{"compound": "AlN", "space_group": "F-43m", "method": "DFT-LDA", "atomic volume [Å3/atom]": 10.3, "experiment": "AlN (P63mc): volume = 10.43 Å³/atom (diffraction)"}
{"compound": "As₂GaIn₂Sb", "space_group": "P3m1", "method": "PET-OMAD-S (machine-learned potential)", "K0 [GPa]": 50}
{"compound": "niobium disilicide", "space_group": "P6/mmm", "method": "r²SCAN+rVV10", "electronic density of states near the Fermi level (within about 0.2 eV) [states/eV per atom]": 0.486}
{"compound": "nickel phosphorus trisulfide", "system": "freestanding sheet, strained +4.5% along both in-plane axes", "method": "GGA-PBEsol", "remark": "doubtful", "E_vac − EF [eV]": 5.28}
{"compound": "Al₃As₂Ga₅Sb₆", "space_group": "Pm", "method": "GGA-PBEsol", "unit-cell parameter a [Å]": 7.343, "length of lattice vector b [Å]": 4.253, "c-axis lattice parameter [Å]": 13.98, "density ρ [g/cm^3]": 4.983, "average nearest-neighbor distance [Å]": 2.567, "cell angle beta (conventional cell) [°]": 90.03}
{"compound": "ordered In₀.₅Ga₀.₅N", "space_group": "P4̄m2", "system": "(001) biaxial strain, ε = +0.5%", "method": "DFT-LDA", "lowest zone-center optical phonon frequency (negative if imaginary) [cm^-1]": 147.5}
{"compound": "Al₄AsP₂Sb", "space_group": "Pmm2", "system": "(010) biaxial strain, ε = -2%", "method": "GGA-PBEsol", "remark": "doubtful: the gap is so narrow that the bands may be inverted", "me* [m₀]": 0.28}
{"compound": "ordered GaP₀.₅Sb₀.₅", "space_group": "P4̄m2", "system": "(001) biaxial strain, ε = +1.2%", "method": "CHGNet 0.3.0+D3(BJ) (machine-learned potential)", "atomic volume [Å3/atom]": 23.8}